Simulation summary

At the HSE06 level, NbBiSr2O6 in R-3, rhombohedral shows a calculated E_g (direct) of 3.113 eV. At the sX-LDA level, 1T-SnS2 shows a calculated E_g (direct) of 2.453 eV. Experiment gives it a smallest direct gap of 2.88 eV (optical measurement). According to HISS+SOC, RbKScF5 in Pmmm (on the lattice of RbKAlF5) has a calculated E_g (direct) of 10.26 eV. According to HSE06, ordered In0.8Al0.2Sb0.6P0.4 in Cm, monoclinic has a calculated E_g (direct) of 0.731 eV. According to r2SCAN+rVV10, PbSrS2O8 in P-3m1, trigonal (keeping the SrCaS2O8 lattice) has a calculated E_g (direct) of 4.828 eV. According to HSE06, quartz (SiO2) in P3221, trigonal ([1-100], [0001] shear strain component = +2.25%) has a calculated E_g (direct) of 7.985 eV, an elastic strain energy of 1.131 meV per atom and a shearing stress of 1.315 GPa. As measured, unstrained SiO2 (P42/mnm) has an optical gap of 8.75 eV (single crystal, 290 K, optical absorption threshold). According to LDA, ordered GaP0.5As0.5 in P3m1, trigonal (-1% biaxial strain parallel to (0001)) has a calculated E_g (direct) of 0.850 eV. As measured, GaP0.5As0.5 (alloy, F-43m) has a smallest direct gap of 2.04 eV (polycrystal, 1e+17 carriers per cm³, 300 K, electroreflectance). According to HISS+SOC, pyrochlore Lu2Ge2O7 has a calculated E_g (direct) of 6.536 eV. According to HSE06, ordered Mg0.25Zn0.75O in P-43m, cubic (under an applied pressure of 8 GPa) has a calculated E_g (direct) of 3.065 eV. Experimentally, Mg0.25Zn0.75O (alloy, P63mc) has a band gap of 3.83 eV (film, optical absorption). According to GW (G0W0 from HSE06), ZnIn6GeN8 in P-42m, tetragonal (keeping the Sc6ZnGeN8 lattice) has a calculated E_g (direct) of 0.768 eV. At the GLLB-SC level, Ca2PCl in R-3m, rhombohedral shows a calculated E_g (direct) of 3.390 eV. According to r2SCAN0, AuSiAs in R3m, rhombohedral has a calculated E_g (direct) of 2.855 eV. According to r2SCAN, ordered BaSi0.5Ge0.5O3 in Fm-3m, cubic has a calculated E_g (direct) of 0.821 eV. According to DD-RSH-CAM, Zn4Cd2SeS5 in P1, triclinic (+2% uniaxial strain parallel to [001]) has a calculated E_g (direct) of 3.172 eV. At the HSE06 level, NbBiCa2O6 in C2/m, monoclinic shows a calculated E_g (direct) of 3.133 eV. According to r2SCAN, Ga2InSb3 in I-4m2, tetragonal (under an applied pressure of 1 GPa) has a calculated E_g (direct) of 0.236 eV. At the DD-RSH-CAM level, AlBN2 in Pmn21, orthorhombic (under an applied pressure of 8 GPa) shows a calculated E_g (direct) of 6.937 eV. According to PBEsol, GaPOS3 in P1, triclinic (+1.2% uniaxial strain parallel to [001]) has a calculated E_g (direct) of 2.966 eV. According to GW (G0W0 from HSE06), ordered CdS0.5Se0.5 in P-4m2, tetragonal (+4.5% biaxial strain parallel to (110)) has a calculated E_g (direct) of 1.737 eV. According to MN12-SX, Be2CaPAs in I4mm, tetragonal has a calculated E_g (direct) of 1.359 eV. According to PBEsol, zincblende MgTe (-1% biaxial strain parallel to (111)) has a calculated E_g (direct) of 2.354 eV. Measurements on unstrained MgTe (F-43m) find a band gap of 3.6 eV. According to TASK, NaTe in P-1, triclinic has a calculated E_g (direct) of 1.362 eV. According to r2SCAN+rVV10, Bi2S3 in R-3m, rhombohedral has a calculated E_g (direct) of 1.121 eV. Experimentally, Bi2S3 (Pnma) has a smallest direct gap of 1.7 eV (electrodeposited film). According to HSE06, 2H-CuAlO2 in P63/mmc (-4.5% uniaxial strain along [1-100]) has a calculated E_g (direct) of 3.823 eV. At the HSE06 level, IrPbRbH6 in P3m1, trigonal shows a calculated E_g (direct) of 3.145 eV. At the vdW-DF3-opt2 level, BiTlSTe in R3m, rhombohedral shows a calculated E_g (direct) of 0.567 eV. At the LDA level, Ga3PAs2 in Pmm2, orthorhombic shows a calculated E_g (direct) of 0.611 eV. At the HSE06 level, Ga2B4As3Bi3 in P3m1, trigonal (keeping the Ga2B4As3Sb3 lattice) shows a calculated E_g (direct) of 0.419 eV. According to TPSSh, ordered In0.5Al0.25Ga0.25P0.5Sb0.5 in Cm, monoclinic has a calculated E_g (direct) of 0.932 eV. At the revM11 level, Mg3Sb2O8 in R-3m shows a calculated E_g (direct) of 9.103 eV. At the r2SCAN level, InGa2AlAs4 in I-42m shows a calculated E_g (direct) of 0.995 eV. At the DD-RSH-CAM level, InY2RbS4 in P-6m2, hexagonal (-2% biaxial strain parallel to (11-20)) shows a calculated E_g (direct) of 3.230 eV.